Crystal	Symmetry	System	Method	Remark	Result	measured
Al3 Cu3 Nb1 Ta1	P4mm, No. 99	biaxially strained by +3% in the (001) plane	DFT-HSE06	-	N(E) within ~0.2 eV of EF 0.381 states/eV per atom; total energy per atom referenced to zero strain 17.23 meV per atom; average in-plane stress (tensile positive) 5.604 GPa	-
Au1 Bi4 In3	I-42m, No. 121	-	PET-OMAD-S (machine-learned potential)	-	C44 5.29 GPa; polycrystalline Poisson's ratio ν (Hill average) 0.455	-
Cd1 Ge1 Na2 S4	I-4, No. 82	-	DFT-r2SCAN	-	calculated Eg 2.9 eV	-
Nb1 S8 Sn3	P-3m1, No. 164	under 1 GPa	DFT (LDA)	without LO-TO splitting	maximum zone-center phonon frequency (no LO-TO splitting) 343 cm^-1	-
hexagonal VSi2	-	-	optB88-vdW	-	formation energy from the elements -0.3 eV atom⁻¹	formation enthalpy = -112.4 kJ/mol (powder, high-temperature calorimetry)
Ge1 Se2 Si1 Th2	Immm, No. 71	-	MACE-MPA-0 (machine-learned potential)	-	highest phonon frequency at q = 0 for the cell used in the calculation 247.7 cm^-1	-
Cr1 F6 Zn1	R-3, No. 148	under uniaxial strain of -2.4% in the [0001] direction	DFT-r2SCAN	-	magnetization M 0.2 μB per atom	-
P3 Ta2	P-6m2, No. 187	same cell size and shape as Mo2P3	HSE12s	-	wavenumber of the lowest-lying optical phonon at the Brillouin zone centre (negative if imaginary) 120.5 cm^-1	-
Bi2 Ge1 In4 S1	I-42m, No. 121	same cell size and shape as In4GeSb2S	DFT-PBEsol	-	calculated Eg 0.0 eV	-
Ti2AlN	P63/mmc	-1% biaxial strain in the (0001) plane	CHGNet 0.3.0 (machine-learned potential)	-	total energy per atom referenced to zero strain 2.422 meV per atom; average in-plane stress (tensile positive) -2.834 GPa	-
C6 Si3 Ta1 Ti2	P3m1, No. 156	-	DFT-PBEsol	without LO-TO splitting	maximum zone-center phonon frequency (no LO-TO splitting) 788 cm^-1	-
HfV3N2	Amm2	-	SevenNet-l3i5 (machine-learned potential)	-	V/N 12 Å³ per atom	-
As1 N1 Sr2 Zn1	P21/m, No. 11	-	PET-OMat-S (machine-learned potential)	-	compression modulus 51 GPa	-
Ag1 Au2 Na1 Se2	C2/m, No. 12	-	DFT-r2SCAN	-	wavenumber of the lowest-lying optical phonon at the Brillouin zone centre (negative if imaginary) -52.34 cm^-1; ⟨ε∞⟩ 6.508; isotropically averaged refractive index n(λ → ∞) 2.551	-
O4 Pt1 Si1	I41md, No. 109	-	SevenNet-l3i5 (machine-learned potential)	doubtful: the cell is unstable against strain in DFT	C11 430.7 GPa; C12 37.67 GPa; C13 163.2 GPa; C33 586.5 GPa; C44 126.3 GPa	-
Fe3 O6 V1	R3, No. 146	-	DFT-PBEsol	not the ground state	formation energy from the elements -1.5 eV atom⁻¹	-